Computed values

When BaSr4N2Te2 in No. 12 is calculated with PBEsol, the mean atomic volume is 30.3 Å³ per atom. When Nb4WC2N3 in No. 187 is calculated with mBEEF, the mean atomic volume is 10.7 Å³ per atom. When CsSnGaF6 in No. 1 (under uniaxial strain of -1.2% in the [001] direction) is calculated with PBEsol, the mean atomic volume is 18.2 Å³ per atom. When WV2 in I41/amd is calculated with PBEsol, the mean atomic volume is 13.8 Å³ per atom. When CaCuP in No. 194 is calculated with rev-vdW-DF2, the mean atomic volume is 18.3 Å³ per atom. We ran PET-OMat-S (machine-learned potential) on Fe2Ni in No. 227 and found that its mean atomic volume is 11.6 Å³ per atom. We ran r2SCAN on In2Al2GaP4As in No. 44 and found that its mean atomic volume is 22.9 Å³ per atom. When Cd4Pb2Se3STe2 in No. 5 is calculated with HSE06, the mean atomic volume is 33.8 Å³ per atom. We ran r2SCAN on Ga2Se2Te in No. 109 (under biaxial strain of +1.5% in the (100) plane) and found that its mean atomic volume is 29.9 Å³ per atom. When unstrained Ga2Se2Te (I41md) is measured, the volume is 28.26 Å³/atom (diffraction). When W2Co3Cu in No. 166 is calculated with HSE06 (remark: doubtful: the cells may be in different spin or electronic states, so their differences needn't come from the stated change), the mean atomic volume is 12.7 Å³ per atom. We ran LDA on SiSTe in No. 14 and found that its mean atomic volume is 27.2 Å³ per atom. When InGa3PBi3 in P3m1 is calculated with HSE06, the mean atomic volume is 30.4 Å³ per atom. We ran HSE06 on Pd3In in No. 221 and found that its mean atomic volume is 16.0 Å³ per atom. When Ta2Pb in No. 139 is calculated with r2SCAN+SOC, the mean atomic volume is 19.7 Å³ per atom. When CsAgO2 in No. 15 is calculated with PBEsol, the mean atomic volume is 24.0 Å³ per atom. When Cd2SSe in No. 122 is calculated with r2SCAN, the mean atomic volume is 27.1 Å³ per atom. We ran OFR2 on CaTl2I4 in No. 12 (at 1 GPa) and found that its mean atomic volume is 37.1 Å³ per atom. When CuPt-ordered InAlP2 in No. 160 is calculated with PET-OMat-S (machine-learned potential), the mean atomic volume is 23.5 Å³ per atom. When Mg4RhAg in No. 123 is calculated with MS-B86bl, the mean atomic volume is 18.4 Å³ per atom. We ran HSE06 on CoO in No. 160 and found that its mean atomic volume is 11.9 Å³ per atom. In experiments on CoO (Fm-3m), the volume is 9.68 Å³/atom (diffraction). We ran revTPSS on GaAl3Sb3As in No. 25 and found that its mean atomic volume is 27.7 Å³ per atom. When coesite (SiO2) in C2/c is calculated with PBEsol, the mean atomic volume is 11.6 Å³ per atom. Experimentally, it has a volume of 12.71 Å³/atom (diffraction). We ran PBEsol on Li2MgCdP2 in No. 115 and found that its mean atomic volume is 18.0 Å³ per atom. We ran r2SCAN+SOC on ScIrGa2 in No. 63 (at 3 GPa) and found that its mean atomic volume is 16.3 Å³ per atom. When BaSr2In4O9 in No. 155 is calculated with MACE-MPA-0+D3(BJ) (machine-learned potential), the mean atomic volume is 15.2 Å³ per atom. We ran PBEsol on Sn2Pb2CGe3 in Pmm2 and found that its mean atomic volume is 26.4 Å³ per atom. We ran LDA on ScSi2NbO8 in No. 119 and found that its mean atomic volume is 10.2 Å³ per atom. When HfV5Sn2 in No. 115 is calculated with PET-OMat-S (machine-learned potential), the mean atomic volume is 16.4 Å³ per atom. We ran r2SCAN on BaPdCuGa in R3m (+1.5% biaxial strain in the (0001) plane) and found that its mean atomic volume is 23.9 Å³ per atom. We ran SCAN+rVV10 on TaMoAs2 in Imm2 and found that its mean atomic volume is 16.4 Å³ per atom. When RbCdSbBr3Cl3 in No. 1 (under uniaxial strain of +1.6% in the [100] direction) is calculated with r2SCAN, the mean atomic volume is 35.4 Å³ per atom. When LaCdZnAl2 in No. 119 is calculated with PBEsol, the mean atomic volume is 21.0 Å³ per atom.